Simulation summary

Experiment gives GaHO2 (Pnma) a band gap of 5.27 eV (film). r2SCAN+rVV10 gives GaHO$_{2}$ (R3m) a computed band gap of 4.48 eV.
G0W0 with spin-orbit coupling gives CaHISe (Ima2) a computed band gap of 5.42 eV.